{"formula": "Ba3CaIr2O9", "sg": "P-3m1", "case": "neutral O vacancy (next to 1 Ir), 30-atom cell", "xc": "BEEF-vdW", "DOS within ~0.4 eV of EF [states/eV per atom]": 0.434, "spin polarisation in the vicinity of the Fermi level [%]": -14.81, "total spin moment per cell [μ_B]": 7.904, "largest local spin magnetic moment μ_spin [μ_B]": 1.345}
{"formula": "Zn4CdMgS6", "sg": "Cm, #8", "xc": "r2SCAN", "volume per atom [Å³/atom]": 21}
{"formula": "TiNb2WC2", "sg": "Pm", "case": "Si substituting for C (next to 5 Nb and 1 Ti), 1 in 8", "xc": "r2SCAN", "DOS within ~0.4 eV of EF [states/eV per atom]": 0.490}
{"formula": "α-FeBiO3", "xc": "LDA", "largest local spin magnetic moment μ_spin [μ_B]": 3.453, "lab value": "ordered moment = 4.11 μB (rhombohedrally distorted perovskite, single crystal, for Fe)"}
{"formula": "Pd4MgBa2Sb3", "sg": "P-4m2, #115", "case": "neutral B_i, 30-atom cell, chemical potentials of the pure elements", "xc": "N12", "remark": "doubtful: it includes the strain energy of another functional's geometry", "defect formation energy [eV]": 2.3}
{"formula": "ordered Ga0.75Al0.25P0.5As0.5", "sg": "Amm2, #38", "xc": "HSEsol+SOC", "computed largest energy gap near the Fermi level [eV]": 1.698, "computed E_LUMO − E_HOMO [eV]": 1.698}
{"formula": "CoTiGe", "sg": "P31m, #157", "case": "Ga_Ge (next to 6 Co and 3 Ti), 1/9 substitution", "xc": "HSE06", "DOS within ~0.4 eV of EF [states/eV per atom]": 0.286, "spin polarisation in the vicinity of the Fermi level [%]": -18.05, "total spin moment per cell [μ_B]": 10.78, "largest local spin magnetic moment μ_spin [μ_B]": 1.770}
{"formula": "AgCuNa10As4", "sg": "P2/m, #10", "xc": "HSE06", "computed band gap [eV]": 1.0}
{"formula": "Bi2BaF12", "sg": "P-1, #2", "xc": "HSE06+D3(BJ)", "computed largest energy gap near the Fermi level [eV]": 5.365, "computed E_LUMO − E_HOMO [eV]": 4.888}
{"formula": "ordered In0.125Al0.875As", "sg": "Pmm2, #25", "case": "Zn_In, 1/4 substitution", "xc": "LDA", "substitutional energy [eV]": 0.6}
{"formula": "Sn2Pt2NbSc", "sg": "Pmn21, #31", "xc": "HSEsol", "computed band gap [eV]": 0.9}
{"formula": "Cd5MgS2Te4", "sg": "P1, #1", "case": "neutral Mg_Cd (site 3 of 5), 24-atom cell, chemical potentials of the pure elements", "xc": "r2SCAN", "defect formation energy [eV]": -1.2}